Simulation summary

- ordered Zr0.5Ti0.5Se2 (#10), (100)-plane biaxial strain: -2.4%: r²SCAN+D3(BJ) calculated energy gap 0.00 eV
- copper bismuth sulfide CuBiS2 (#62): PBE volume 22.4 Å³ per atom; vs experiment: volume = 21.81 Å³/atom (diffraction)